Computed values

Task: estimate the PET-MAD-S 1.6 (machine-learned potential) result for TiZrHf₂O₈ [No. 35] (-1% uniaxial strain parallel to [100]).
Answer: ΔE vs. the undeformed cell 1.479 meV/atom and σ_uniaxial (tensile > 0) -3.938 GPa

Task: estimate the rSCAN result for an ultrathin sheet of MoSSe (both in-plane lattice constants changed by +1%) (remark: doubtful).
Answer: ionisation energy 5.45 eV

Q: What does GW (G₀W₀@LDA) give for rock salt TlBr (uniaxial ε_[001] = +2.4%, ε⊥ = 0)?
A: The theoretical minimum direct band gap is 3.247 eV.
When unstrained TlBr (Pm-3m) is measured, the smallest direct gap is 3.05 eV (optical).

Task: estimate the GLLB-SC result for CdBaF₄ [No. 166] (remark: doubtful).
Answer: hole eff. mass (directional harmonic avg.) 2.937 m0

Q: What does PET-OMat-S (machine-learned potential) give for Hf₃P₄ [No. 220]?
A: The Hill shear modulus is 61.09 GPa, the Hill-averaged Young's modulus is 158.7 GPa, the elastic stiffness c11 is 219.1 GPa, the elastic stiffness c12 is 87.60 GPa, the elastic stiffness c44 is 58.18 GPa and the Voigt-Reuss-Hill Poisson ratio ν_VRH is 0.299.

Q: What does MACE-MPA-0 (machine-learned potential) give for In₄Cu [No. 68]?
A: The Hill shear modulus is 8.60 GPa, the Hill-averaged Young's modulus is 24.16 GPa, the Voigt-Reuss-Hill Poisson ratio ν_VRH is 0.404, the longitudinal sound velocity vl (polycrystalline) is 2.710 km/s, the polycrystalline transverse sound velocity is 1.087 km/s and the θD^el is 127.3 K.

Q: What does GGA-PBE give for Co₃Fe₃AsP₂ [No. 6]?
A: The enthalpy of formation is -0.40 eV per atom.

Task: estimate the r²SCAN result for AgK₂F₄ [No. 139] (under biaxial strain of +1.5% in the (110) plane, other dimensions fixed).
Answer: mean nearest-neighbour (NN) spacing 2.304 Å, shortest bond length from F to its first coordination sphere 2.145 Å and largest F–ligand distance in the first coordination shell 2.250 Å

Task: estimate the LDA result for Sn₂Cd₂SSe₃ [No. 160].
Answer: cell parameter a 4.057 Å, c-axis lattice parameter 38.93 Å, theoretical density 6.565 g/cc, mean nearest-neighbour (NN) spacing 2.806 Å, shortest bond length from Cd to its first coordination sphere 2.727 Å and largest Cd–ligand distance in the first coordination shell 2.814 Å

Q: What does GGA-PBE give for TiBaO₃ [No. 20] (+1% uniaxial strain parallel to [001])?
A: The largest O–ligand distance in the first coordination shell is 2.007 Å and the average transverse strain is -0.152 %.

Task: estimate the r²SCAN result for Ti₂HfBa₃O₉ [No. 38] (-1.2% uniaxial strain parallel to [001]) (remark: doubtful).
Answer: hole eff. mass (directional harmonic avg.) 1.345 m0

Q: What does GGA-PBEsol give for TiN (-1.5% uniaxial strain parallel to [001]) (remark: without LO-TO splitting)?
A: The highest Γ-point phonon frequency is 583 cm-1.

Task: estimate the PBE+D3(BJ) result for MoWS₂Se₂ [No. 164] (+1% uniaxial strain parallel to [11̄00]).
Answer: cell volume per atom 18.7 Å3/atom

Task: estimate the rigid-ion Morse (force field) result for TiSiO4 [P-6m2] (+1% uniaxial strain along [11-20]).
Answer: ΔE vs. the undeformed cell 0.604 meV/atom and σ_uniaxial (tensile > 0) 0.973 GPa

Q: What does GGA-PBE give for Pt₃VTe₈ [No. 10]?
A: The N(E) within ~0.4 eV of EF is 0.474 states/eV per atom, the degree of spin polarisation around EF is 32.52 % and the maximum atom-resolved spin moment is 1.765 Bohr magnetons.

Q: What does PET-OMat-S (machine-learned potential) give for PtIn [No. 221]?
A: The Hill shear modulus is 26.46 GPa, the Hill-averaged Young's modulus is 74.41 GPa, the elastic stiffness c11 is 151.2 GPa, the elastic stiffness c12 is 122.2 GPa, the elastic stiffness c44 is 39.48 GPa and the Voigt-Reuss-Hill Poisson ratio ν_VRH is 0.406.

Task: estimate the GGA-PBEsol result for InBNP [R3m].
Answer: cell volume per atom 13.7 Å3/atom

Q: What does LDA (VWN) give for Mn2Co4SnSb [R-3m]?
A: The magnetic moment per atom is 1.33 μB/atom.
In experiments on Co2MnSn0.5Sb0.5 (alloy, Fm-3m), the saturation moment per atom is 1.315 μB (5 K, SQUID).

Task: estimate the SevenNet-l3i5 (machine-learned potential) result for FeScLa₂O₆ [No. 123].
Answer: cell volume per atom 12.9 Å3/atom

Q: What does HSE06@PBE give for rutile-type ZrO₂ [No. 136] (under biaxial strain of +2.4% in the (100) plane, other dimensions fixed)?
A: The theoretical minimum direct band gap is 5.372 eV.
Experiment gives unstrained ZrO2 (monoclinic, P21/c) a smallest direct gap of 5.3 eV (electron energy loss spectroscopy).

Task: estimate the vdW-DF result for Al₂Ga₅LaO₁₂ [No. 146] (remark: doubtful).
Answer: hole eff. mass (directional harmonic avg.) 1.820 m0

Task: estimate the GGA-PBEsol result for TiHf₂N₃ [No. 71].
Answer: cell volume per atom 10.7 Å3/atom

Task: estimate the r²SCAN result for CoSrNaF₆ [No. 1].
Answer: magnetic moment per atom 0.44 μB/atom

Q: What does GGA-PBE give for tetragonal TiPbO₃ [No. 99] (-2% (110) biaxial strain) (remark: doubtful: it relaxed to a cell whose proportions differ from the given one's by over 8%)?
A: The hole eff. mass (directional harmonic avg.) is 0.516 m0, the ΔE vs. the undeformed cell is 6.035 meV/atom and the mean biaxial stress (tension positive) is -3.551 GPa.